Computed values

When MgHgS2 (P-4m2, tetragonal) (at 4 GPa) is calculated with DFT-LDA, the volume is 22 Å³ per atom.

When MgRhAl (P-62m, hexagonal) is calculated with GGA-PBEsol, the volume is 16 Å³ per atom.

In experiments on SrO (Fm-3m), the volume is 17.01 Å³/atom (diffraction). We ran rVV10 on rock-salt SrO (Fm-3m, cubic) and found that its volume is 17 Å³ per atom.

When Li2SiS3 (Imm2, orthorhombic) is calculated with r²SCAN, the volume is 19 Å³ per atom.

When Ti4ZnC2S (P-6m2, hexagonal) is calculated with SevenNet-0 (machine-learned potential), the volume is 13 Å³ per atom.

Experimentally, unstrained NbIr (P4/mmm) has a volume of 15.65 Å³/atom (diffraction). When L10 NbIr (-1.5% uniaxial strain along [100]) is calculated with PET-OMAD-S (machine-learned potential), the volume is 15 Å³ per atom.

We ran HSE on TiZr2Pt (Ama2) and found that its volume is 19 Å³ per atom.

We ran r²SCAN+SOC on La2AuCu (P4/mmm) and found that its volume is 25 Å³ per atom.

We ran r²SCAN+D3(BJ) on IrIn6 (P4/mmm, tetragonal) (-3% biaxial strain in the (001) plane) and found that its volume is 23 Å³ per atom.

We ran rVV10 on YSc3In2N6 (P2/m) and found that its volume is 13 Å³ per atom.

We ran GGA-PBEsol on AgHg2BSe2S2 (Pmn2_1, orthorhombic) and found that its volume is 22 Å³ per atom.

When wurtzite BeS (+0.75% biaxial strain in the (11-20) plane) is calculated with SevenNet-l3i5+D3(BJ) (machine-learned potential), the volume is 14 Å³ per atom.